Task: estimate the PET-MAD-S 1.6 (machine-learned potential) result for Sn3GeC10 (R3m).
Answer: second-order elastic constant C11 188.1 GPa, second-order elastic constant C12 162.6 GPa, second-order elastic constant C13 99.19 GPa, second-order elastic constant C33 362.7 GPa and second-order elastic constant C44 -139.8 GPa

Q: What does MACE-MPA-0 (machine-learned potential) give for GeTiO3 (Amm2)?
A: The softest optical mode frequency at q = 0 (negative if unstable) is -204.4 cm^-1.

Task: estimate the rVV10 result for C4H9NO2Se (P-1) (under uniaxial strain of +1% in the [010] direction).
Answer: cell volume per atom 9.0 A^3/atom

Q: What does PBEsol give for Ti2Pd2GaSb (Pmm2) (remark: doubtful: it relaxed to a cell whose proportions differ from the given one's by over 8%)?
A: The cell volume per atom is 18.2 A^3/atom.

Task: estimate the optB88-vdW result for monoclinic LaTaO4 (remark: doubtful: it includes the strain energy of another functional's geometry).
Answer: E_f -3.57 eV per atom

Task: estimate the rev-vdW-DF2 result for Tl2SnF2Cl4 (C2/m) ((001) biaxial strain, ε = +1%).
Answer: calculated VBM–CBM gap 2.70 eV

Q: What does PBEsol give for Zr2BiAs (R-3m)?
A: The bulk modulus is 104 GPa.

Q: What does evGW@r²SCAN give for PtGe2O4 (P21/c)?
A: The strong-absorption onset (α = 10 μm⁻¹) is 3.185 eV, the reflectivity at 589 nm is 19.57 %, the refractive index n (λ = 589 nm) is 2.587, the k (589 nm) is 0.001, the refractive index n (λ = 193 nm) is 2.491 and the k (193 nm) is 1.029.

Q: What does r2SCAN give for CrTa4NbSi6 (P2/m)?
A: The cell volume per atom is 16.7 A^3/atom.

Q: What does r2SCAN give for Rh3NiGa2 (P-3m1) (under uniaxial strain of -3% in the [1-100] direction, other dimensions fixed)?
A: The average distance from each atom to its closest neighbor is 2.492 Å, the minimum distance from Rh to its nearest neighbors is 2.475 Å and the largest Rh–ligand distance in the first coordination shell is 2.999 Å.

Q: What does r2SCAN give for MgZn5Se2Te4 (P3m1) (+2.25% uniaxial strain along [1-100], other dimensions held)?
A: The calculated direct band gap is 1.183 eV.

Q: What does r²SCAN+rVV10 give for Mo4AlGeC2 (P-6m2) (+1.2% biaxial strain in the (10-10) plane)?
A: The density of states within about 0.2 eV of the Fermi energy is 0.543 states/eV per atom, the strain energy is 4.617 meV/atom and the avg. in-plane stress (+ = tension) is 4.573 GPa.

Task: estimate the PBEsol result for Mg2Ti3GaO8 (R-3m) (remark: doubtful).
Answer: cell volume per atom 10.7 A^3/atom

Q: What does r²SCAN+rVV10 give for YRu2NiGa4 (R-3m)?
A: The cell volume per atom is 15.7 A^3/atom.

Task: estimate the PBEsol result for Ir2Pt3Ni2 (R3m).
Answer: density of states within about 0.2 eV of the Fermi energy 1.489 states/eV per atom, DOS spin polarization near EF -17.71 % and maximum spin magnetic moment on a single atom 0.599 μ_B

Task: estimate the HSE06 result for SrPbO3 (R-3c) (at the lattice parameters of SrTiO3).
Answer: calculated direct band gap 2.664 eV
Experiment gives unstrained SrPbO3 (Pnma) a band gap of 1.76 eV (optical).

Task: estimate the PBEsol result for YPt2Al (P63/mmc).
Answer: E_f -1.17 eV per atom

Task: estimate the r²SCANh result for In2AlP2As (P3m1) ((0001) biaxial strain, ε = +0.8%).
Answer: calculated VBM–CBM gap 1.55 eV

Q: What does EAM (force field) give for Pt2Pd5 (C2/m)?
A: The G_VRH is 61.58 GPa, the Young's modulus E in the Hill approximation is 170.3 GPa, the Voigt-Reuss-Hill Poisson ratio ν_VRH is 0.383, the longitudinal sound speed in the polycrystalline material is 4.659 km/s, the shear sound speed (polycrystalline) is 2.030 km/s and the Debye temperature from elastic constants is 279.0 K.

Q: What does r²SCAN+D3(BJ) give for C4H8I4Sn (P-421c) (at 4.5 GPa)?
A: The softest optical mode frequency at q = 0 (negative if unstable) is -27.85 cm^-1.

Task: estimate the WC result for Ta4MoSi3C8 (P3m1) (remark: doubtful: it includes the strain energy of another functional's geometry).
Answer: E_f 0.13 eV per atom

Task: estimate the LDA+SOC result for Y2FeAu (P4/mmm) ((001) biaxial strain, ε = -0.75%) (remark: doubtful).
Answer: density of states within about 0.2 eV of the Fermi energy 0.677 states/eV per atom and maximum spin magnetic moment on a single atom 0.020 μ_B

Q: What does r²SCAN+rVV10 give for TiTe2 (Cmce)?
A: The cell volume per atom is 28.4 A^3/atom.
Experimentally, TiTe2 (P-3m1) has a volume of 26.76 Å³/atom (diffraction).

Task: estimate the optB88-vdW result for LiVTe2 (P63/mmc).
Answer: cell volume per atom 21.9 A^3/atom